Calculated properties

compound & space group & system & experiment & method & remark & result \\
\hline
F1 H1 Sc1 & No. 216 & - & - & LDA & - & electronic density of states near the Fermi level (within about 0.2 eV) 0.561 states/eV per atom; Fermi velocity averaged over the Fermi surface 3.077 10⁵ m/s \\
Cd1 Mg2 S3 Se1 Zn1 & No. 8 & +1.2% (001) biaxial strain & - & PBEsol & - & cell volume per atom 23 Å³/atom \\
F12 Ga1 Rb4 V1 & No. 164 & - & - & PET-MAD-S 1.6 (machine-learned potential) & - & cell volume per atom 16 Å³/atom \\
Hf1 Nb1 O8 Zr2 & No. 115 & - & - & PET-OMat-S (machine-learned potential) & - & cell volume per atom 11 Å³/atom \\
Ga1 N4 Sc3 & No. 47 & - & - & r2SCAN & - & cell volume per atom 11 Å³/atom \\
CuPt2Al & P3m1 & at 10 GPa & - & EAM (force field) & - & cell volume per atom 14 Å³/atom \\
AgCu5I6 & Pm & - & - & PBE & - & conduction-band effective mass 0.15 m0 \\
TiTaMo & Imma & - & - & PET-OMat-S (machine-learned potential) & - & K_0 197 GPa \\
Sc2InAlO6 & P-6m2 & on the lattice of Sc2GaAlO6 & - & PBEsol & - & calculated direct band gap 3.109 eV \\
Ge4 Pd1 Pt1 Ti2 & No. 6 & - & - & PW91 & - & calculated E_g 0.0 eV \\
Cd2 Se1 Te1 & No. 156 & - & - & LDA & - & K_0 49 GPa \\
ZnSiO₃ (zinc metasilicate) & No. 62 & - & - & r2SCAN & - & calculated E_g 4.6 eV \\
BiSb & R3m & - & - & PBE & - & modulus of rigidity (Hill average) 17.30 GPa; Hill Young's modulus E_H 43.95 GPa; E − E(P21/m) -15.70 meV per atom \\
S2 Se1 Sn4 Te1 & - & freestanding sheet, at the lattice parameters of Ge₄S₂SeTe & - & PBE & doubtful & ionization potential (IP) 3.7 eV \\
C2 Ti1 W1 & No. 187 & - & - & PBEsol & - & lattice constant a 3.579 Å; lattice parameter c 4.233 Å; density 9.044 g/cm3; mean nearest-neighbor separation 2.066 Å \\
In3 Sb1 & No. 25 & -1.2% (100) biaxial strain & - & r2SCAN & - & mean in-plane stress (negative in compression) -0.814 GPa \\
Rb2KCrF6 & Fm-3m & - & volume 17.14 Å³/atom (diffraction) & PBE & - & cell volume per atom 18 Å³/atom \\
Bi3 Ca2 Mg4 Sb1 & No. 8 & - & - & HSE06@PBE & - & calculated E_g 1.3 eV \\
ZrSe₂ (zirconium diselenide) & No. 164 & ε_[1-100] = +2%, uniaxial & - & PBE+D3(BJ) & without LO-TO splitting & highest Γ-point phonon frequency 244 cm^-1 \\
Hf2 Ni1 Pt1 Si4 & No. 6 & - & - & LDA & - & density 9.788 g/cm3; mean nearest-neighbor separation 2.408 Å; lattice constant a 5.434 Å; b-axis lattice constant 3.653 Å; lattice parameter c 6.179 Å; conventional unit-cell parameter β 90.15 deg \\
Hg1 S8 Zn7 & No. 156 & - & - & PBE & - & E_form -0.7 eV atom⁻¹ \\
C5 Hf3 Nb2 & No. 166 & +0.8% (0001) biaxial strain & - & LDA & - & electronic density of states near the Fermi level (within about 0.2 eV) 0.254 states/eV per atom; strain energy per atom 2.692 meV per atom; mean in-plane stress (negative in compression) 4.725 GPa \\
Al1 In3 O6 & No. 148 & ordered R3 structure with 12% unlike-atom pairs & - & LDA & - & conduction-band effective mass 0.20 m0 \\
Al3 As2 In1 P2 & No. 156 & at the lattice parameters of GaAl₃P₂As₂ & - & PBEsol & - & min. optical phonon freq. at Γ (imag. as negative) 38.44 cm^-1 \\